According to PBEsol, La2GdPb9 (P-3m1) has an electronic DOS in a window of about ±0.4 eV centered on the Fermi energy of 0.855 states/eV per atom, a near-EF spin polarization of -27.17 %, a maximum zone-centre phonon frequency ω_max of the modelled cell of 120.7 cm^-1, a largest atomic spin magnetic moment of 6.929 Bohr magnetons and a formation energy referenced to the Pm-3m phases of GdPb3 and LaPb3 of -0.163 meV atom⁻¹.
At the AM05 level, CdTe5 (#10) shows an electronic DOS in a window of about ±0.4 eV centered on the Fermi energy of 0.450 states/eV per atom.
At the r2SCAN+SOC level, C3N2Nb6 (#12) shows an electronic DOS in a window of about ±0.4 eV centered on the Fermi energy of 0.382 states/eV per atom.
At the LDA level, N6Ta5W (#174) shows an electronic DOS in a window of about ±0.4 eV centered on the Fermi energy of 0.288 states/eV per atom.
At the r2SCAN+D3(BJ) level, Hf3Se6TaTe2 (#10) shows an electronic DOS in a window of about ±0.4 eV centered on the Fermi energy of 0.282 states/eV per atom.
At the HSE06 level, CdLaZn (#194) shows an electronic DOS in a window of about ±0.4 eV centered on the Fermi energy of 0.691 states/eV per atom, a Voigt–Reuss–Hill shear modulus of 23.58 GPa, a VRH Young's modulus of 60.61 GPa, a maximum zone-centre phonon frequency ω_max of the modelled cell of 150.8 cm^-1, a ν (Hill average) of 0.285 and a vL (polycrystal) of 3.364 km s⁻¹.
According to HSE06, Al3N2As (P3m1) (on the lattice of Al3N2P) has an electronic DOS in a window of about ±0.4 eV centered on the Fermi energy of 0.071 states/eV per atom.
At the MS-PBEl level, Sc3NbO (Pm-3m) shows an electronic DOS in a window of about ±0.4 eV centered on the Fermi energy of 1.099 states/eV per atom.
According to r2SCAN, AlAuHf (#38) (remark: doubtful: the cells may differ in a second way, such as a distortion that only some of them made, so their differences needn't come from the stated change) has an electronic DOS in a window of about ±0.4 eV centered on the Fermi energy of 0.477 states/eV per atom and a maximum zone-centre phonon frequency ω_max of the modelled cell of 348.6 cm^-1.
At the rSCAN level, hexagonal tantalum diboride shows an electronic DOS in a window of about ±0.4 eV centered on the Fermi energy of 0.327 states/eV per atom.
According to PBEsol, Ag3CuIn (#8) has an electronic DOS in a window of about ±0.4 eV centered on the Fermi energy of 0.285 states/eV per atom, a maximum zone-centre phonon frequency ω_max of the modelled cell of 168.3 cm^-1 and a formation energy referenced to the I4/m phases of Ag4In and Cu4In of 43.35 meV atom⁻¹.
At the HSE06 level, BaGePRh2 (#42) shows an electronic DOS in a window of about ±0.4 eV centered on the Fermi energy of 0.328 states/eV per atom.
At the OFR2 level, CTaZr3 (#221) shows an electronic DOS in a window of about ±0.4 eV centered on the Fermi energy of 0.959 states/eV per atom.
According to SOGGA11, Ni5PdSn2 (I4/mmm) has an electronic DOS in a window of about ±0.4 eV centered on the Fermi energy of 1.034 states/eV per atom and a formation energy referenced to the Pm-3m phases of Pd3Sn and Ni3Sn of 9.738 meV atom⁻¹.
At the r2SCAN level, LaLuScMg3 (I4/mmm) shows an electronic DOS in a window of about ±0.4 eV centered on the Fermi energy of 0.998 states/eV per atom.
According to optB88-vdW, InGa4As2N2Sb (Cm) has an electronic DOS in a window of about ±0.4 eV centered on the Fermi energy of 0.100 states/eV per atom.
At the HSE06 level, 9R-BaRuO3 (R-3m) (+3.6% shear strain between [1-100] and [11-20]) shows an electronic DOS in a window of about ±0.4 eV centered on the Fermi energy of 0.356 states/eV per atom, an E_strained − E_unstrained of 2.847 meV atom⁻¹ and a shear stress of 1.775 GPa.
At the vdW-DF-cx level, Pd3Pt5In4 (P-1) shows an electronic DOS in a window of about ±0.4 eV centered on the Fermi energy of 0.348 states/eV per atom.
At the PBEsol level, CoPt (#51) (remark: not the ground state) shows an electronic DOS in a window of about ±0.4 eV centered on the Fermi energy of 1.454 states/eV per atom, a Voigt–Reuss–Hill shear modulus of 82.68 GPa, a VRH Young's modulus of 223.2 GPa, a maximum zone-centre phonon frequency ω_max of the modelled cell of 238.8 cm^-1, a largest atomic spin magnetic moment of 1.870 Bohr magnetons and a ν (Hill average) of 0.350. As measured, CoPt (P4/mmm) has an ordered moment of 1.7 μB (powder, for Co, neutron diffraction). As measured, CoPt (phase not stated) has a Young's modulus of 196.13 GPa (tempered after quenching, partly ordered).
At the optB88-vdW level, ZrTaV10 (C2/m) shows an electronic DOS in a window of about ±0.4 eV centered on the Fermi energy of 1.632 states/eV per atom.
According to HSE06, W2TiMoSe8 (Pmm2) (+0.75% shear strain between [010] and [100]) has an electronic DOS in a window of about ±0.4 eV centered on the Fermi energy of 0.205 states/eV per atom.
According to HSE06, CuGaHf (#187) (using the HfAuGa cell parameters) (remark: doubtful: it relaxed to a cell whose proportions differ from the given one's by over 8%) has an electronic DOS in a window of about ±0.4 eV centered on the Fermi energy of 0.298 states/eV per atom and a maximum zone-centre phonon frequency ω_max of the modelled cell of 195.6 cm^-1.
At the vdW-DF level, TaAl2W6Ti3 (Imm2) shows an electronic DOS in a window of about ±0.4 eV centered on the Fermi energy of 0.810 states/eV per atom.
At the r2SCAN level, L12 titanium trialuminide (#221) shows an electronic DOS in a window of about ±0.4 eV centered on the Fermi energy of 0.523 states/eV per atom, a Voigt–Reuss–Hill shear modulus of 77.96 GPa, a VRH Young's modulus of 191.1 GPa, an elastic constant C11 of 206.3 GPa, an elastic constant C12 of 71.08 GPa and an elastic constant C44 of 85.75 GPa. As measured, TiAl3 (tI8, I4/mmm) has a shear modulus of 93 GPa (polycrystal, average of single-crystal constants). As measured, TiAl3 (I4/mmm) has a Young's modulus of 220 GPa (nanoindentation).